When a (100) slab of TiCu (about 8 Å thick, with silver in place of the outermost copper) is calculated with WC, the calculated band gap is 0.00 eV.
When bulk HgTe (zincblende, F-43m) is measured, the band gap is 0.0 eV (298 K, zero-gap, direct). When the (110) surface plane of zincblende HgTe (thickness t = 9.4 Å) is calculated with GGA-PBEsol, the calculated band gap is 0.57 eV.
In the lab, BN (P-6m2) shows an optical gap of 6.04 eV (deep-UV cryogenic micro-photoluminescence of the exciton). When BN (space group P6̄m2) is calculated with r2SCAN+rVV10, the calculated band gap is 4.89 eV.
We ran HSEsol on the (100) surface plane of InGa₂As₃ (space group Imm2) (thickness t = 8.2 Å) and found that its calculated band gap is 1.64 eV.
When BiTeCl (P63mc) is measured, the band gap is 0.77 eV (an absorption edge that doping may raise slightly, at 5 K, by infrared transmission, on thin flakes). When a two-dimensional crystal of BiTeCl (space group P6₃mc) (3 ML) is calculated with HSE06@PBE (remark: doubtful: the step to a band edge, which was taken from another method's bands, may not hold here), the calculated band gap is 1.01 eV.
As measured, ScPb2NbO6 (alloy, Pm-3m) has a band gap of 3.2 eV (optical absorption edge). When ScPb₂NbO₆ (space group Amm2) is calculated with r2SCAN meta-GGA, the calculated band gap is 3.15 eV.
When Mg₂SnSiN₄ (space group I4̄) is calculated with PBE+D3, the calculated band gap is 2.34 eV.
We ran revPBE+D3 on the (112̄0) surface plane of CdZnSeTe (space group R3m) (thickness t = 15.3 Å) and found that its calculated band gap is 1.39 eV.
Experimentally, bulk Ga2PAs (alloy, F-43m) has a band gap of 2.0 eV (300 K). We ran GGA-PBE on the (110) surface plane of Ga₂PAs (space group C2/m) (thickness t = 7.6 Å) and found that its calculated band gap is 0.00 eV.
When a two-dimensional crystal of SnPtS₂Se₂ (space group P2/m) (1-layer-thick film) is calculated with vdW-DF, the calculated band gap is 1.30 eV.
We ran WC on Al4As3P (space group P-43m) and found that its calculated band gap is 1.27 eV.
When ZrGe3O8 (space group P2/m) is calculated with DFT-LDA, the calculated band gap is 1.28 eV.